According to DFT (PBEsol), LaLu2YO6 (Pm, #6) has a shear modulus (Hill average) of 44.61 GPa, a Young's modulus (Hill average) of 121.3 GPa, a highest zone-centre vibration of the computed cell of 592.7 cm⁻¹, an energy of mixing from La3YO6 and Lu3YO6 in the Pm structure of 18.63 meV/atom, a Poisson's ratio (Hill average) of 0.359 and a longitudinal speed of sound in a polycrystal of 4.972 km/s.
According to DFT (r2SCAN), neutral nitrogen at an interstitial site (N_i) in Ti2Ag (I4/mmm, #139) (biaxially strained by +2% in the (001) plane, cell of 27 atoms) has a density of states within about 0.4 eV of the Fermi level of 0.611 states/eV per atom.
At the DFT (PBE) level, a (110)-oriented surface of B2 ruthenium monoaluminide (Pm-3m, #221) (6.4 Å slab) shows a work function of 4.71 eV.
At the DFT (PBEsol) level, delta-hafnium(III) nitride shows a density of states within about 0.4 eV of the Fermi level of 0.298 states/eV per atom, a shear modulus (Hill average) of 169.6 GPa, a Young's modulus (Hill average) of 424.7 GPa, an elastic constant C11 of 648.6 GPa, an elastic constant C12 of 104.3 GPa and an elastic constant C44 of 122.4 GPa. In experiments on it, the shear modulus is 202 GPa (cubic), the Young's modulus is 420 GPa (ceramic, 298 K, stoichiometric, porosity unknown), the C11 is 679 GPa (295 K, neutron scattering), the C12 is 119 GPa (rock salt) and the C44 is 150 GPa (295 K, neutron scattering).
At the DFT (PBEsol) level, La5Sb3 (P63/mcm) (remark: doubtful) shows a density of states within about 0.4 eV of the Fermi level of 0.990 states/eV per atom.
According to DFT-LDA, wurtzite copper monochloride (P63mc, #186) has a volume of 17.9 Å³ per atom. In the lab, it shows a volume of 21.25 Å³/atom (diffraction).
At the rVV10 level, the (110) surface of CsCl-type MgRh (Pm-3m) (4.4 Å film) shows a density of states within about 0.2 eV of the Fermi level of 1.576 states/eV per atom.
At the DFT-LDA level, substitutional bromine on the tellurium site (Br_Te) (3-fold site) in sylvanite AuAgTe4 (1/16 substitution) (remark: doubtful: it includes the strain energy of another functional's geometry) shows a substitution energy of -0.56 eV.
According to PET-OMat-S+D3(BJ) (machine-learned potential), the (100) surface of PtF4 (Fdd2) (11.6 Å film) has a surface energy of 0.92 J/m².
According to MACE-MPA-0 (machine-learned potential), a (001)-oriented surface of LuAgSe2 (P212121, #19) (13.4 Å slab) has a surface energy of 0.44 J/m².
At the DFT-LDA level, substitutional arsenic on the selenium site (As_Se) (site 2 of 3) in ordered PdSe1.5S0.5 (Pc, #7) (16.7% As substitution) shows a density of states within about 0.4 eV of the Fermi level of 0.525 states/eV per atom.
At the rSCAN level, a neutral niobium-on-aluminum antisite (Nb_Al) (site 5 of 6) in TiTa2NbAl12 (Pmmm, #47) (32-atom supercell, referenced to the pure elements) (remark: doubtful: it includes the strain energy of another functional's geometry) shows a formation energy of 0.85 eV.